Calculated properties

| compound | space group | case | measured | functional | remark | result |
|---|---|---|---|---|---|---|
| La2OSe2 | Cmc21, No. 36 | - | - | GGA-PBEsol | - | m_e* 0.58 m_e |
| germanium disulfide | P42/nmc, No. 137 | - | GeS2 (phase not stated): band gap 3.4 eV | HSE06+D3(BJ) | - | calculated largest E_g near the Fermi energy 2.365 eV; calculated energy separation between the highest filled and lowest empty states 2.365 eV |
| VMo4Si3 | I4/mcm, No. 140 | (101) surface plane, 10.7 Å film | - | r²SCAN | - | work function 4.34 eV |
| CdC4N2H4Cl2 | C2/m | - | - | HSE | - | calculated largest E_g near the Fermi energy 4.010 eV; calculated energy separation between the highest filled and lowest empty states 4.010 eV |
| NbRu2Al | P4/mmm | - | NbRu2Al (Fm-3m): volume 14.43 Å³/atom (diffraction) | MACE-MPA-0 (machine-learned potential) | - | atomic volume 14.9 Å³/atom |
| ordered In0.5Ga1.5NAs | Cm, No. 8 | (010) surface plane, 5.4 Å film | - | r2SCAN+D3(BJ) | - | surface energy 0.38 J/m^2 |
| K2TiBr4I2 | C2/m, No. 12 | (001) surface plane, 6.2 Å film | - | HSE12 | - | calculated minimum vertical band gap 2.755 eV |
| MgOsO4 | Cmmm | (010) surface, 16.2 Å film | - | MS-B86bl | - | work function 5.73 eV |
| GaAl2BP4 | P3m1, No. 156 | - | - | r²SCAN | - | lattice parameter a 3.696 Å; c-axis lattice parameter 12.34 Å |
| Fe5Co | P4/mmm | neutral Fe vacancy (site 1 of 3), 24-atom cell | - | r²SCAN | - | density of electronic states g(E) within roughly 0.4 eV on either side of the Fermi level 0.485 states/eV per atom; spin polarization near the Fermi level -36.24 %; total magnetic moment per cell 57.3 μ_B; largest atomic spin magnetic moment 2.910 μ_B |
| Ti3MnPd4 | P4/mmm, No. 123 | (110) surface plane, 8.7 Å film | - | vdW-DF3-opt1 | - | density of electronic states g(E) within roughly 0.2 eV on either side of the Fermi level 0.965 states/eV per atom |
| ordered Ba1.5Sr0.5CuAsO | Pm, No. 6 | - | - | r2SCAN+rVV10 | - | enthalpy of formation -1.61 eV/atom |
| ordered InAlTe2.5S0.5 | Cm, No. 8 | - | - | r2SCAN+D3(BJ) | - | average distance between each S atom and its closest neighbour 2.371 Å; average distance between each Te atom and its closest neighbour 2.621 Å |
| HfTi6SiC4 | P-6m2, No. 187 | neutral Ti vacancy defect (site 3 of 3), 48-atom cell, from the pure elements | - | SG4 | doubtful: it includes the strain energy of another functional's geometry | E_f 7.94 eV |
| ordered In0.375Ga0.625P0.875As0.125 | Pmm2, No. 25 | - | - | r²SCAN | - | lattice parameter a 3.981 Å; unit-cell parameter b 3.986 Å; c-axis lattice parameter 22.71 Å |
| ZrAuIn2 | P4/mmm, No. 123 | - | - | SOGGA | - | atomic volume 19.8 Å³/atom |
| As5Te7I | P1, No. 1 | neutral I-on-Te antisite (site 3 of 7), 26-atom cell, from the pure elements | - | PBEsol+D3(BJ) | doubtful: it includes the strain energy of another functional's geometry | E_f -0.34 eV |
| Li3MgAl4 | P-4m2, No. 115 | neutral Mg vacancy defect, 32-atom cell | - | r²SCAN | doubtful | density of electronic states g(E) within roughly 0.4 eV on either side of the Fermi level 0.232 states/eV per atom |
| TaPt2Pd | Pmmn, No. 59 | (100) surface plane, 13.6 Å film | - | r²SCAN | - | density of electronic states g(E) within roughly 0.2 eV on either side of the Fermi level 0.391 states/eV per atom |
| Pd2Al | Pnma, No. 62 | (001) surface plane, 11.7 Å film | - | r2SCAN+rVV10 | - | work function 4.51 eV |
| Fe4Rh5Zn | P4/mmm | - | - | HSE | - | magnetic moment per atom 1.88 μ_B/atom |
| La2Pd2Au3 | C2/m, No. 12 | (001) surface plane, 13.4 Å film | - | r2SCAN+SOC | - | calculated energy band gap 0.00 eV |
| BaInP | Pnma | (100) surface, 11.4 Å film | - | optB88-vdW | - | work function 3.23 eV |
| Pb4CdS5 | I4, No. 79 | Ag substituting for Cd, 1 in 4 | - | r²SCAN | - | lattice parameter a 9.244 Å; c-axis lattice parameter 5.925 Å; average bond length at the dopant site (5 nearest neighbors) 2.852 Å; lattice volume change on a per-atom basis -1.161 % |